DFT results

At the PBEsol+DMFT level, Ni3AgSn2Sb [Cm] (+3% biaxial strain in the (100) plane) shows a calculated energy band gap of 0.00 eV.
At the r²SCAN level, Hf2PtGe [P21/m] (biaxially strained by +0.5% in the (001) plane) shows a calculated energy band gap of 0.00 eV.
At the HSE06+D3 level, HfS2 (hafnium disulphide) [Pa-3] shows a calculated energy band gap of 1.22 eV. When HfS2 (1T layered, P-3m1) is measured, the band gap is 2.0 eV.
According to mBEEF, YSc2ZnN [P4/mmm] has a calculated energy band gap of 0.00 eV.
At the DD-r²SCANH level, C2N4O4S3 [C2/c] shows a calculated energy band gap of 3.76 eV.
At the r²SCAN-L level, Pt2CoNiAl6 [Pm] (biaxially strained by +3% in the (001) plane) shows a calculated energy band gap of 0.00 eV.
At the evGW0@r²SCAN level, C5H4Br2OS2 [C2/c] shows a calculated energy band gap of 4.83 eV.
According to HSE, LaY3Ag2 [P4/mmm] has a calculated energy band gap of 0.00 eV.
At the HSE level, BaAg2SiO3Se [Cmm2] (biaxially strained by +2% in the (100) plane) shows a calculated energy band gap of 1.14 eV.
According to DSH, Hf2TiSiC4 [P3m1] (ordered P3m1 structure with 40% unlike-atom pairs) has a calculated energy band gap of 1.68 eV.
At the mTASK level, Ge4SSe2Te [P4mm] shows a calculated energy band gap of 0.23 eV.
According to GGA-PBEsol, stannite copper zinc silicon sulfide [I-42m] (biaxially strained by -1.6% in the (110) plane) has a calculated energy band gap of 1.23 eV. Experimentally, unstrained Cu2ZnSiS4 (orthorhombic, wurtzite-derived, Pmn21) has a band gap of 2.94 eV.